Calculated properties

| Formula | Symmetry | System | lab value | Functional | Remark | Result |
|---|---|---|---|---|---|---|
| NbSSe3W | #156 | - | - | r²SCAN+D3(BJ) | - | DOS within ~0.2 eV of EF 0.504 states/eV per atom |
| CrN4W3 | #156 | fixed W3MoN4 cell | - | GGA-PBE | doubtful | DOS within ~0.2 eV of EF 0.571 states/eV per atom; largest single-site spin moment (m_max) 1.880 μB |
| MoSe6Sn2 | #12 | - | - | LDA | - | DOS within ~0.2 eV of EF 0.619 states/eV per atom; largest single-site spin moment (m_max) 0.000 μB |
| AlIn3N3Sb | #160 | - | - | GGA-PBEsol | - | DOS within ~0.2 eV of EF 0.305 states/eV per atom |
| Sn | #221 | - | - | RPBE+D3 | doubtful | DOS within ~0.2 eV of EF 0.594 states/eV per atom; mean magnitude of the group velocity on the Fermi surface 13.07 10⁵ m/s |
| LaFeO3 | R-3c | at 3 GPa | LaFeO3 (orthorhombic perovskite, Pnma) at ambient pressure: ordered moment = 4.6 μB (for Fe) | GGA-PBEsol | - | DOS within ~0.2 eV of EF 0.557 states/eV per atom; spin polarization near the Fermi level -60.46 %; largest single-site spin moment (m_max) 2.482 μB |
| AuInNi | #194 | - | - | PW91 | - | DOS within ~0.2 eV of EF 0.560 states/eV per atom |
| CrCuSeTe | #156 | -1.6% uniaxial strain parallel to [0001] | - | LDA | - | DOS within ~0.2 eV of EF 0.252 states/eV per atom; mean magnitude of the group velocity on the Fermi surface 3.599 10⁵ m/s; spin polarization near the Fermi level 64.52 %; largest single-site spin moment (m_max) 3.209 μB |
| Ba2IrO6Ta | #123 | biaxial ε∥ = +3%, (001) plane | - | LDA | - | DOS within ~0.2 eV of EF 0.384 states/eV per atom; energy relative to the unstrained structure 31.05 meV per atom; mean in-plane normal stress in the tension-positive convention 11.55 GPa |
| S4TaZr | #10 | - | - | rev-vdW-DF2 | - | DOS within ~0.2 eV of EF 0.350 states/eV per atom |
| NTi | #194 | - | - | GGA-PBE | - | DOS within ~0.2 eV of EF 0.565 states/eV per atom |
| Si5C3Ge2 | I-4m2 | at 6 GPa | - | r²SCAN | doubtful: the k-mesh, or the interpolation on it, may be too coarse | DOS within ~0.2 eV of EF 0.151 states/eV per atom |
| PdSiTi4 | #187 | - | - | r²SCAN | - | DOS within ~0.2 eV of EF 0.843 states/eV per atom |
| Al3NPSb | #8 | +1% uniaxial strain parallel to [100] | - | LDA | - | DOS within ~0.2 eV of EF 0.175 states/eV per atom; energy relative to the unstrained structure 0.855 meV per atom; axial stress under uniaxial loading (tensile positive) 1.477 GPa |
| Li3Zn | #225 | - | - | GGA-PBEsol | - | DOS within ~0.2 eV of EF 0.454 states/eV per atom; mean magnitude of the group velocity on the Fermi surface 7.433 10⁵ m/s; Hill-averaged shear modulus GH 9.38 GPa; Hill Young's modulus EH 25.04 GPa; C11 28.07 GPa; C12 23.77 GPa |
| Au7Mo | #225 | - | - | r²SCAN | - | DOS within ~0.2 eV of EF 0.388 states/eV per atom; spin polarization near the Fermi level -22.93 %; largest single-site spin moment (m_max) 2.808 μB |